PBE+D3(BJ) predicts that CuP2BiSe6 (No. 163) (under uniaxial strain of -0.75% in the [11-20] direction) has a volume of 24 Å³ per atom. Measurements on unstrained CuP2BiSe6 (P-31c) find a volume of 24.57 Å³/atom (293 K, diffraction).
DFT (PBEsol) predicts that Tl2ClI (R-3m) (remark: without LO-TO splitting) has a highest zone-center phonon of 113 cm⁻¹.
rev-vdW-DF2 gives CoCu (No. 221) a magnetic moment of 0.7 μB per atom.
DFT (PBE) predicts that beta-Ge3N4 (No. 176) (uniaxially strained by +2.25% along [1-100], zero transverse strain) has an electron effective mass of 0.20 electron masses.